Calculated properties

1. ZrTaSn (P4/nmm): r2SCAN atomic volume 21 Å^3/atom
2. Pb5S3Se2 (Immm): B1WC calculated direct band gap 0.757 eV
3. strontium lead selenide SrPb3Se4 (No. 65), cell parameters taken from SrPb3S4: mBJ calculated band gap Eg 0.9 eV
4. GaAl4P5 (I-4): PBEsol+SOC (remark: doubtful) electron effective mass m* 0.32 m0
5. NaTaOCl4 (C2): PBEsol calculated direct band gap 2.707 eV
6. iron diboride (No. 194): r2SCAN (remark: without LO-TO splitting) highest phonon wavenumber at q = 0 (without LO–TO splitting) 762 cm-1
7. intermetallic VPd2Pt (No. 123): MACE-MPA-0 (machine-learned potential) (remark: without LO-TO splitting) highest phonon wavenumber at q = 0 (without LO–TO splitting) 215 cm-1
8. open-framework silicon (Si24), uniaxial strain ∥ [010]: +0.8%: BEEF-vdW atomic volume 22 Å^3/atom; vs experiment: unstrained Si (Fd-3m): volume = 20.02 Å³/atom (298 K, diffraction)
9. magnesium beryllium selenide MgBeSe2 (No. 8): PBEsol (remark: doubtful) electron effective mass m* 0.43 m0
10. GaMoO4F (No. 129), under 4 GPa: SevenNet-0 (machine-learned potential) lowest zone-center optical phonon frequency (negative if imaginary) -94.96 cm-1
11. chalcopyrite zinc silicon nitride: r2SCAN lattice parameter along the a axis 4.441 angstrom, unit cell dimension c 8.299 angstrom, density 4.931 g/cc, average nearest-neighbor distance ⟨dNN⟩ 1.819 angstrom, shortest Si–neighbor distance in the first coordination shell 1.746 angstrom, longest Si–neighbour distance in the first coordination sphere 1.746 angstrom
12. NaGaGeSe2S2 (No. 5): HSE06 E_mix (ref. NaGaGeS4 and NaGaGeSe4, both I-4) -1.5 meV per atom
13. lithium cobalt silicide LiCo2Si (No. 225): r2SCAN (remark: without LO-TO splitting) highest phonon wavenumber at q = 0 (without LO–TO splitting) 554 cm-1
14. intermetallic FeBi2 (No. 140): r2SCAN c13 49.79 GPa, c33 113.6 GPa, c44 16.77 GPa, largest local spin magnetic moment μ_spin 2.994 μ_B, ν_VRH 0.346, longitudinal sound velocity vl (polycrystalline) 2.956 km/s
15. Mg2Sc6NO (No. 225): r2SCAN atomic volume 18 Å^3/atom
16. iron platinum (No. 38): r²SCAN+rVV10 magnetization M 1.7 Bohr magnetons per atom; vs experiment: FePt (P4/mmm): net moment = 1.7 μB/atom
17. Sr4MnCuO6 (C2/m): HSE06 longitudinal sound velocity vl (polycrystalline) 5.433 km/s, polycrystalline transverse sound velocity 3.033 km/s, elastic Debye temperature θD 407.3 K
18. In3GaP3Sb (No. 160): r2SCAN (remark: without LO-TO splitting) highest phonon wavenumber at q = 0 (without LO–TO splitting) 352 cm-1
19. Ca4BiTeSBr (I-4m2): LDA (remark: doubtful) hole effective mass (harmonic mean over directions) 0.430 m0
20. hafnium molybdenum germanide HfMoGe (No. 62), uniaxial strain ∥ [010]: +1.5%: HSE06 near-Fermi-level density of states (DOS, window half-width ≈ 0.4 eV) 0.319 states/eV per atom, strain energy 1.611 meV per atom, σ (uniaxial, tension positive) 2.109 GPa
21. lutetium oxybromide (No. 129): DD-r²SCANH calculated band gap Eg 6.6 eV
22. Rb2HgGeSe4 (No. 121), under biaxial strain of -0.5% in the (100) plane: PBEsol+D3(BJ) strain energy 0.301 meV per atom, avg. in-plane stress (+ = tension) -0.335 GPa
23. intermetallic HfZr3Pd2 (No. 99): r²SCAN+SOC near-Fermi-level density of states (DOS, window half-width ≈ 0.2 eV) 0.659 states/eV per atom
24. MgSc2GeO6 (No. 146), cell parameters taken from MgSc2SnO6: r²SCAN+D3(BJ)-ATM average electronic part of the relative permittivity 4.031, static refractive index n(0) averaged over directions 2.008, double refraction (ne − no) -0.039